Task: estimate the DFT-PBE result for a (001)-oriented surface of monoclinic SrLaI4 (C2/c) (film 12.4 angstroms in thickness).
Answer: valence band maximum below the vacuum level 2.6 eV

Task: estimate the DFT-PBE result for Sn_Tl in hexagonal LiTlGe (P63mc) (Sn doping level: 25%).
Answer: density of states within about 0.4 eV of the Fermi energy 0.283 states/eV per atom

Task: estimate the DFT-PBEsol result for the (100) surface of Sc2S2Se (I-4m2) (11.3 Å film).
Answer: surface energy γ 0.5 J/m^2

Task: estimate the EAM (force field) result for trigonal PtNi2Cu2Al5 (P3m1).
Answer: lowest zone-center optical phonon frequency (negative if imaginary) 52.82 1/cm

Q: What does DFT-PBEsol give for hexagonal close-packed Lu?
A: The density of states within about 0.2 eV of the Fermi energy is 1.708 states/eV per atom and the Fermi-surface average of vF is 3.056 10⁵ m/s.

Task: estimate the DFT-r2SCAN result for neutral V_Bi in cubic NaBiF6 (Fm-3m) (32-atom simulation cell).
Answer: average nearest-neighbor outward relaxation at the defect site -0.392 Å and largest displacement magnitude among host-lattice atoms 0.392 Å

Task: estimate the rSCAN result for cubic perovskite CsSnI3.
Answer: average volume per atom 49 Å3/atom
As measured, CsSnI3 (Pnma) has a volume of 43.59 Å³/atom (300 K, diffraction).

Task: estimate the DFT-PBEsol result for a (0001)-oriented surface of rhombohedral InGaO3 (R-3) (film 9.4 angstroms in thickness).
Answer: valence band maximum below the vacuum level 6.5 eV

Q: What does DFT-r2SCAN give for a neutral Sn vacancy (site 3 of 4) in Sn2GeSi (P3m1) (32-atom cell)?
A: The density of states within about 0.4 eV of the Fermi energy is 0.224 states/eV per atom.

Q: What does r²SCAN+rVV10 give for a vanadium-for-niobium substitution in trigonal NbSi3C4 (P3m1) (1/4 substitution)?
A: The density of states within about 0.4 eV of the Fermi energy is 0.189 states/eV per atom, the spin polarisation near the Fermi level is 12.17 %, the net μ_spin per cell is 2.686 Bohr magnetons and the largest local spin magnetic moment μ_spin is 1.149 Bohr magnetons.

Task: estimate the WC result for Hg_Al in C54 RuAl2 (1/16 substitution) (remark: doubtful: it includes the strain energy of another functional's geometry).
Answer: ΔE_sub 2.5 eV

Q: What does PBE0 give for neutral F_i in hexagonal InAlO3 (P63/mmc) (30-atom simulation cell)?
A: The calculated largest eigenvalue gap in the neighborhood of the Fermi level is 3.148 eV, the calculated energy gap between occupied and unoccupied states is 1.196 eV, the net μ_spin per cell is 1 Bohr magnetons and the largest local spin magnetic moment μ_spin is 0.539 Bohr magnetons.

Task: estimate the BLYP result for Si_Ga in rhombohedral InGaS3 (R3c) (1/8 substitution) (remark: doubtful: it includes the strain energy of another functional's geometry).
Answer: ΔE_sub 0.8 eV

Q: What does DFT-PBE give for a (11-20)-oriented surface of hexagonal TiMoN2 (P-6m2) (film 8.5 angstroms in thickness)?
A: The calculated energy band gap is 0.0 eV.

Task: estimate the DFT-PBE result for neutral V_Si (next to 5 Si and 5 Ti) in orthorhombic Ti3MoSi8 (C222) (36-atom cell, μi = μi(pure element)) (remark: doubtful: it includes the strain energy of another functional's geometry).
Answer: formation energy E_f 2.2 eV

Q: What does RPBE give for Cl_Se (next to 1 Hf and 2 Ta) in a sheet of HfTaSe4 (4.17% Cl-doped, at an in-plane biaxial strain of -3%)?
A: The density of states within about 0.4 eV of the Fermi energy is 0.286 states/eV per atom.

Q: What does r²SCAN+rVV10 give for neutral Co_Pt in orthorhombic FeCo2Pt (Pmmm) (32-atom simulation cell)?
A: The density of states within about 0.4 eV of the Fermi energy is 0.869 states/eV per atom, the spin polarisation near the Fermi level is -70.15 %, the net μ_spin per cell is 57.52 Bohr magnetons and the largest local spin magnetic moment μ_spin is 2.989 Bohr magnetons.

Q: What does DFT (LDA) give for a (100)-oriented surface of TiAl3-type TaPd3 (film 5.9 angstroms in thickness) (remark: doubtful: it includes the strain energy of another functional's geometry)?
A: The surface energy γ is 2.7 J/m^2.

Task: estimate the DFT (LDA) result for a (11-20)-oriented surface of wurtzite ZnTe (P63mc) (film 6.5 angstroms in thickness).
Answer: CBM depth below vacuum 3.6 eV
In the lab, ZnTe (zincblende, F-43m) shows an electron affinity of 3.53 eV.

Q: What does PBE+D3(BJ) give for a sheet of Nb2S3Te (Pmn21) (2 layers)?
A: The average distance from each atom to its closest neighbor is 2.513 Å, the thickness t measured between outermost atomic centres is 10.04 Å and the average spacing between neighboring layers is 6.402 Å.

Q: What does DFT-PBE give for neutral Li_Bi in rhombohedral LiBiSe2 (R-3m) (28-atom simulation cell)?
A: The calculated largest eigenvalue gap in the neighborhood of the Fermi level is 1.343 eV and the calculated energy gap between occupied and unoccupied states is 0.000 eV.

Q: What does DFT (LDA) give for a (110)-oriented surface of tetragonal V2CN (P4/mmm) (film 4.1 angstroms in thickness)?
A: The WF is 4.2 eV.

Task: estimate the MACE-MPA-0+D3(BJ) (machine-learned potential) result for monoclinic Bi4TeS3Se2 (P2/m).
Answer: VRH shear modulus G 15.82 GPa, Hill-averaged Young's modulus 41.50 GPa, highest zone-center phonon frequency of the computed cell 227.5 1/cm and mixing enthalpy with respect to P2/m Bi2Te2Se and P2/m Bi2S2Se 41.59 meV/atom

Task: estimate the TPSS result for orthorhombic SnSiO4 (C2221) (remark: doubtful: it includes the strain energy of another functional's geometry).
Answer: E_form -2.1 eV/atom

Q: What does PET-MAD-S 1.6 (machine-learned potential) give for neutral V_W (site 2 of 3) in monoclinic W3MoN4 (Cm) (24-atom cell, μi = μi(pure element))?
A: The formation energy E_f is -2.4 eV.

Q: What does SevenNet-0 (machine-learned potential) give for a (0001)-oriented surface of hexagonal close-packed Y (film 16.7 angstroms in thickness)?
A: The surface energy γ is 0.5 J/m^2.

Task: estimate the DFT-PBE result for In4PN3 (P-43m).
Answer: speed of sound (shear waves, polycrystal) 2.626 km/s and Debye temperature derived from elastic moduli 331.5 K

Task: estimate the DFT (LDA) result for a (100)-oriented surface of tetragonal CoNi2Si6 (I4/mmm) (film 3.8 angstroms in thickness).
Answer: calculated energy band gap 0.0 eV

Task: estimate the DFT (LDA) result for a (010)-oriented surface of orthorhombic TaWMo (Fmm2) (film 4.6 angstroms in thickness) (remark: doubtful: it includes the strain energy of another functional's geometry).
Answer: surface energy γ 3.3 J/m^2

Q: What does DFT-PBE give for a (100)-oriented surface of monoclinic FeCo2Ni2 (C2/m) (film 10.6 angstroms in thickness) (remark: doubtful: it includes the strain energy of another functional's geometry)?
A: The surface energy γ is 2.8 J/m^2.

Task: estimate the DFT-r2SCAN result for a (001)-oriented surface of rock-salt ScC (Fm-3m) (film 18.5 angstroms in thickness).
Answer: surface energy γ 1.5 J/m^2

Q: What does PBE+D3(BJ) give for monoclinic WMo3Te8 (Pm)?
A: The average distance from Te to its 3 nearest neighbors is 2.751 Å.